First-principles data

hafnium silicate (F-43m) was studied in RPBE (remark: without LO-TO splitting), where its highest optical phonon frequency at Γ equals 1039 cm-1. In the lab, HfSiO4 (I41/amd) shows a highest zone-centre phonon of 1018 cm⁻¹ (Raman spectroscopy).